First-principles data

When Ir₈Pt (space group I4/mmm, #139) is calculated with r²SCAN+SOC, the calculated energy gap is 0.00 eV. We ran DFT-r2SCAN on the CaZn₂GaSi(100) surface (space group I4̄m2, #119) (t_film = 6.0 Å) and found that its surface energy σ is 0.93 J/m2. We ran SevenNet-l3i5 (machine-learned potential) on HgAl₄Sb₄Te (space group Cm, #8) and found that its volume is 31.4 A^3/atom. We ran DFT (LDA) on an Y substitutional on Pd in δ-Pd₂Al₃ (space group P3̄m1, #164) (substituted fraction x = 1/18) (remark: doubtful: it includes the strain energy of another functional's geometry) and found that its ΔE_sub is 3.73 eV. We ran PET-OMAD-S (machine-learned potential) on the neutral N vacancy (next to 6 In) in YIn₃N₄ (space group Pm3̄m, #221) (32-atom cell, chemical potentials of the pure elements) and found that its energy of formation is 1.14 eV. We ran GAM on the K₂Li₂ThS₄(010) surface (space group C2/m, #12) (t_film = 8.2 Å) and found that its EA is 3.00 eV. As measured, CsSbF4 (Pbam) has a volume of 20.03 Å³/atom (diffraction). When CsSbF₄ (space group C2, #5) is calculated with SevenNet-0+D3(BJ) (machine-learned potential), the volume is 21.8 A^3/atom. When the AuCuSn₂(101̄0) surface (space group P3̄m1, #164) (t_film = 3.7 Å) is calculated with PET-OMAD-S (machine-learned potential), the surface energy σ is 0.65 J/m2. When the Ta₂NbRu₃(110) surface (space group P4/mmm, #123) (t_film = 8.6 Å) is calculated with DFT-r2SCAN, the vacuum work function is 4.60 eV. We ran PET-OMat-S+D3(BJ) (machine-learned potential) on Ag₄Hg₂Ge₂TeS₃Se₄ (space group P1, #1) and found that its polycrystalline transverse sound velocity is 1.439 km s⁻¹ and its Debye temperature from elastic constants is 164.5 K. We ran DFT-r2SCAN on the Ag₂GeSSe₂(100) surface (space group Cmc2₁, #36) (t_film = 18.2 Å) and found that its VBM depth below vacuum is 5.58 eV. When a neutral Al-on-Ti antisite (site 1 of 2) in Ti4AlGeC2 (space group P-6m2) (32-atom cell) is calculated with DFT-r2SCAN, the avg. 1NN radial relaxation around the defect (+ outward, − inward) is 0.022 Å and the greatest distance moved by any host atom is 0.022 Å. When a Ge substitutional on Al (4-fold site) in La₂Pd₄ZnAl₃ (space group C222, #21) (substituted fraction x = 1/9) is calculated with DFT-PBEsol, the DOS within ~0.4 eV of EF is 0.652 states/eV per atom. We ran DFT-r2SCAN on TaNi₅ (space group Cmmm, #65) and found that its E_f is -0.20 eV/atom. We ran r²SCAN+D3(BJ) on a two-dimensional structure of CoC₄N₂H₈O₄ (space group C2/m, #12) (number of layers: 1) and found that its EA is 3.38 eV. We ran sX-LDA on the (010) surface of Ga2SSeTe (space group Cc) (6.9 Å film) and found that its calculated energy gap is 1.53 eV. When the Cu₂ZrS₃(001) surface (space group C2/m, #12) (t_film = 12.8 Å) is calculated with BEEF-vdW (remark: doubtful: it includes the strain energy of another functional's geometry), the surface energy σ is 0.45 J/m2. When a neutral H interstitial in Al3N2As (space group P63mc) (48-atom cell) is calculated with HSEsol, the DOS within ~0.4 eV of EF is 0.056 states/eV per atom. We ran DFT-PBEsol on a Br substitutional on S (next to 4 Sn and 2 Sr) in SrSnS₂ (space group Pmc2₁, #26) (substituted fraction x = 1/16) and found that its lattice constant a is 4.190 Å, its cell length b is 4.184 Å, its c-axis lattice parameter is 11.86 Å, its ⟨d⟩ from the doped site to its 6 NNs is 3.150 Å and its relative change in volume per atom is 1.389 %. When Au substituting for Cu in NiAs-type SnCu (space group P63/mmc) (1 in 16) is calculated with DFT-PBEsol, the ΔE_sub is -0.27 eV. We ran DFT-r2SCAN on a neutral Bi vacancy (site 2 of 2) in Y5SbBi4 (space group Immm) (30-atom cell) and found that its avg. 1NN radial relaxation around the defect (+ outward, − inward) is 0.035 Å and its greatest distance moved by any host atom is 0.043 Å. When a Zn substitutional on In (site 1 of 3) in CoIn₆ (space group P4/mmm, #123) (substituted fraction x = 1/24) is calculated with DFT-HSE06 (remark: doubtful: it includes the strain energy of another functional's geometry), the ΔE_sub is 0.15 eV. We ran r²SCAN+SOC on a Na substitutional on Cu in rhombohedral perovskite LaCuO₃ (substituted fraction x = 1/8) and found that its DOS within ~0.4 eV of EF is 0.198 states/eV per atom. We ran optPBE-vdW on the Pd₂Ni₂AgIn₅(112̄0) surface (space group P3m1, #156) (t_film = 8.8 Å) and found that its DOS within ~0.2 eV of EF is 0.561 states/eV per atom.